DFT results

| Formula | Space group | System | Functional | Remark | Calculated electronic band gap [eV] | measured |
|---|---|---|---|---|---|---|
| Rb3AuBr2 | I4/mmm | - | DD-r2SCANH | - | 4.9 | - |
| CrMo2Ru6Si3 | Immm | - | HSE06 | doubtful: the cell isn't fully relaxed | 0.0 | - |
| Pb2MgSnTe4 | P2/m | - | PBEsol | doubtful: the gap is so narrow that the bands may be crossed or inverted | 0.0 | - |
| CsKCl2 | R-3m | on the lattice of CsAgCl2 | SCAN0 | - | 5.2 | - |
| YSc2AlN4 | Cmmm | +3.6% biaxial strain in (010), no Poisson relaxation | v2-sregTM | - | 0.5 | - |
| fluorite-type SrCl2 | Fm-3m | +1.2% biaxial strain in the (111) plane | GLLB-SC | - | 9.3 | unstrained SrCl2 (Fm-3m): band gap 7.5 eV (Cl K and L2) |
| ordered Ba0.8Ca0.2Te | I4/mmm | - | HSE06 | - | 2.2 | - |
| Y2GeO5 | Cmc21 | -1% biaxial strain in the (001) plane | SCAN0 | - | 4.9 | - |